In2Se4SnZn (I-42m, No. 121) | DFT-HSE06 | ΔE_f: -0.46 eV/atom
Cd2MgSn2Te5 (R-3m, No. 166) | SevenNet-l3i5 (machine-learned potential) | single-crystal elastic constant C44: 12.76 GPa | Poisson's ratio ν_H in the Hill approximation: 0.347 | polycrystalline longitudinal elastic wave velocity v_l: 3.159 km/s | transverse acoustic velocity v_T in polycrystalline form: 1.527 km/s | θ_D from the mean sound velocity: 164.3 K
CHf2N4 (P-3m1, No. 164), +2% isotropic strain within the (0001) plane | DFT-PBEsol | mean atomic volume: 12.4 Å3/atom
CuLaOS (P4/nmm, No. 129) | DFT-r2SCAN | ε_s: 20.7
LaCoGe6 (P4/mmm) | r²SCAN+rVV10 | ΔE_f: -0.11 eV/atom
Ga2Se2Te (I4_1md, No. 109), -1.5% isotropic strain within the (001) plane | DFT (LDA) | mean atomic volume: 26.9 Å3/atom; vs measured: unstrained Ga2Se2Te (I41md): volume 28.26 Å³/atom (diffraction)
Cd2SeTe (Pmmn) | DFT-r2SCAN | lattice constant a: 4.139 Å | unit-cell parameter b: 5.912 Å | unit-cell edge length c: 8.392 Å | mass density: 6.977 g/cc | mean nearest-neighbour (NN) spacing: 2.869 Å
AsPbPd5 (P4/mmm, No. 123) | OFR2 | DOS near E_F (about ±0.2 eV): 0.459 states/eV per atom
CO2 (P4_2/mnm, No. 136) | RPA@r²SCAN | total energy with respect to the Pnma structure: -7.90 meV atom⁻¹
CTe2 (Pbcn, No. 60) | r²SCAN+D3(BJ) (remark: doubtful) | m_h* (harmonic average over directions): 0.396 m_e
O8V3W (P2/m, No. 10) | r²SCAN+rVV10 | net spin moment: 0.35 μB/atom
Ba2BiLi2P (P-6m2, No. 187) | DFT-PBEsol | mean atomic volume: 28.3 Å3/atom
Mg2Cd2ZnSe5 (Cm) | DFT-PBEsol | m_h* (harmonic average over directions): 0.321 m_e
AlPu3 (P4mm, No. 99) | optB86b-vdW+U+SOC | DOS near E_F (about ±0.4 eV): 2.375 states/eV per atom | largest on-site spin moment: 3.170 Bohr magnetons | maximum absolute local orbital moment: 1.467 Bohr magnetons
Sc2TaNbO8 (Pnc2), at 12 GPa | DFT-r2SCAN | longest center-to-vertex distance in the O coordination polyhedron: 2.112 Å | dilatation ΔV/V: -4.957 %
NaPo2Y (R-3m, No. 166) | TM | electron effective mass m*: 0.43 m_e